| Crystal | Symmetry | System | Functional | Volume [Å³/atom] | lab value |
|---|---|---|---|---|---|
| B2 Ge1 Se5 | Pmmn, no. 59 | - | r2SCAN+rVV10 | 22.3 | - |
| dialuminium titanium pentaoxide | Pnna, no. 52 | - | r2SCAN meta-GGA | 9.2 | - |
| Pt2 Te5 Y2 | P-1, no. 2 | - | r2SCAN+rVV10 | 29.9 | - |
| F7 Ni1 Sc1 | P2_1, no. 4 | - | r2SCAN meta-GGA | 11.5 | - |
| ScF3 | P6/mmm | - | r2SCAN meta-GGA | 17.9 | volume 17.69 Å³/atom (305 K, diffraction) |
| GeN | P63/mmc | no spin | r2SCAN meta-GGA | 13.6 | - |
| Cu1 Mo1 Ni2 | C2/m, no. 12 | - | r2SCAN meta-GGA | 11.9 | - |
| Zn2SiO4 | Pmn21 | no spin | r2SCAN+rVV10 | 12.3 | Zn2SiO4 (R-3): volume 12.46 Å³/atom (diffraction) |
| Ba1 Cu1 Fe1 O3 | Pna2_1, no. 33 | - | r2SCAN+U | 18.2 | - |
| F1 S2 Sb1 Sr1 | Pnma, no. 62 | - | HSE06+D3 | 20.7 | - |
| Cs1 Pa1 Te3 | Pm-3m, no. 221 | - | HSEsol | 40.1 | - |
| GaTiN2 | P63/mmc | - | r2SCAN meta-GGA | 12.3 | - |
| Cu1 Ir1 O3 | P2/m, no. 10 | - | r2SCAN meta-GGA | 10.9 | - |
| H6 Li1 Ta2 | R-3m, no. 166 | - | r2SCAN meta-GGA | 7.6 | - |
| Ag2 Se5 Ta2 | P2_1/c, no. 14 | - | r2SCAN+rVV10 | 22.2 | - |
| Ba1 O6 Os2 | Fm-3m, no. 225 | - | r2SCAN meta-GGA | 13.1 | - |
| Ba2CuTe3 | Cmcm | - | r2SCAN meta-GGA | 37.4 | - |
| MnV11N6H2 | P1 | - | DFT (PBEsol) | 9.2 | - |
| h-ScN | P63/mmc | - | r2SCAN meta-GGA | 13.4 | ScN (Fm-3m): volume 10.94 Å³/atom (diffraction) |
| H9 Ir2 O8 Th6 | P4/m, no. 83 | - | r2SCAN+rVV10 | 11.6 | - |
| Se4 Te1 Ti2 V1 | P1, no. 1 | - | r2SCAN+rVV10 | 21.6 | - |
| copper monofluoride | Fm-3m, no. 225 | - | r2SCAN meta-GGA | 11.3 | - |
| As2 Sb4 Te3 | Cm, no. 8 | no spin | r2SCAN+rVV10 | 29.6 | - |
| Ca1 Ni1 Sc2 | Cmcm, no. 63 | - | r2SCAN meta-GGA | 23.7 | - |